1. tetragonal BiBa2K2Sb [No. 115], -2.25% (100) biaxial strain, out-of-plane dimension fixed: DSH calculated direct gap Eg,dir 1.958 eV
2. tetragonal AlGe2Sb [No. 122], biaxial ε∥ = +1.6%, (001) plane: QSGW calculated direct gap Eg,dir 0.727 eV
3. hexagonal ordered Ba0.5Ca0.5As [No. 187], -1% [1-100] uniaxial strain: r²SCAN calculated direct gap Eg,dir 0.690 eV
4. orthorhombic ScGe2NbO6 [No. 38]: evGW0@r2SCAN calculated direct gap Eg,dir 5.058 eV
5. cubic ordered Ga0.25Al0.75N [No. 215], 10 GPa: DD-RSH-CAM calculated direct gap Eg,dir 5.504 eV [measured: Ga0.25Al0.75N (alloy, wurtzite, P63mc): band gap = 5.25 eV (film, 300 K, deep-UV photoluminescence)]
6. orthorhombic CaSe3 [No. 41]: ωB97X calculated direct gap Eg,dir 5.564 eV
7. hexagonal SrBa2Cl6 [No. 189], +3% [1-100]/[0001] shear strain: HSE calculated direct gap Eg,dir 5.588 eV
8. Ba2CuAgCd2S5 [Cm], +2.25% biaxial strain in the (001) plane: HSE calculated direct gap Eg,dir 1.915 eV, strain energy 6.381 meV atom⁻¹, direction-averaged in-plane stress σip (positive for tension) 1.838 GPa